DFT results

| Compound | Symmetry | Functional | Volume [Å³ per atom] | measured |
|---|---|---|---|---|
| cubic La₃IrBr₃ | I4₁32 | r2SCAN+rVV10 | 31.8 | volume 32.22 Å³/atom (293 K, diffraction) |
| monoclinic SnGe₂F₆ | C2/c | r2SCAN+rVV10 | 15.9 | - |
| tetragonal ordered Mg₀.₅Zn₀.₅Ir₂Ga | P4/mmm | r2SCAN | 13.8 | - |
| monoclinic Y₂Ag₃SnSe₆ | C2/m | r2SCAN | 23.9 | - |
| trigonal CaInNpCl₆ | P3̄1c | r2SCAN+rVV10 | 31.8 | - |
| trigonal ZrNb₃Al₂C₂ | P3m1 | r2SCAN | 15.2 | - |
| orthorhombic ordered Ta₀.₇₅Nb₀.₂₅Mn | Pmmm | r2SCAN | 14.1 | - |
| monoclinic TlAgBe₂Cl₆ | C2/c | r2SCAN | 23.2 | - |
| rhombohedral Gd₂Co₇ | - | r2SCAN | 14.5 | volume 14.70 Å³/atom (diffraction) |
| trigonal ordered K₁.₅Na₀.₅BeF₄ | P3̄m1 | r2SCAN | 13.7 | - |
| tetragonal VCr₃Rh₁₂ | P4/mmm | r2SCAN | 13.6 | - |
| Zr2Cu3Ga | Fmmm | r2SCAN | 15.8 | - |
| monoclinic YbBr₃ | C2/m | r2SCAN+rVV10 | 32.8 | - |
| tetragonal RuRh₃Ga₄ | P4/mmm | r2SCAN | 13.5 | - |
| La5PTe4 | I4/mmm | r2SCAN+rVV10 | 32.5 | - |
| tetragonal Hf₃Ru₂Pt | P4/mmm | r2SCAN | 17.3 | - |
| monoclinic CaLuAl₃O₇ | P2₁ | r2SCAN | 12.2 | - |
| tetragonal Co₂WAl | P4/mmm | r2SCAN | 12.4 | - |
| CsKSiTeS2 | C2/m | r2SCAN+rVV10 | 33.1 | - |
| monoclinic AgMn(PO₄)₂ | C2/m | r2SCAN+U | 11.5 | - |
| trigonal CaBiOsO₆ | P3̄1c | r2SCAN | 13.9 | - |
| monoclinic C₁₄H₁₂ClCoN₁₁ | P2₁ | r2SCAN+rVV10 | 10.3 | - |
| Ge3Te2Se | Pmmn | r2SCAN+rVV10 | 25.2 | - |
| monoclinic Cs₄SbBr | C2/c | r2SCAN+rVV10 | 51.2 | - |
| orthorhombic C₈H₂₀Cl₄O₆Tc | Fdd2 | r2SCAN+rVV10 | 10.1 | - |
| monoclinic Cu₃Mn₃Te₂O₁₆ | Cm | r2SCAN+U | 11.1 | - |
| Rb2ErInI6 | R-3 | r2SCAN+rVV10 | 45.5 | - |
| tetragonal V₈N | P4₂/mnm | r2SCAN | 12.4 | - |
| rhombohedral BaSr₇CoFe₇O₂₄ | R3m | r2SCAN+U | 11.5 | - |
| trigonal ordered Hf₀.₂₅Zr₀.₇₅As₀.₅P₀.₅ | P3m1 | r2SCAN | 19.3 | - |
| AuBi | Fm-3m | r2SCAN+rVV10 | 25.0 | - |
| triclinic LiInNb₃Cl₉ | P1̄ | r2SCAN | 23.4 | - |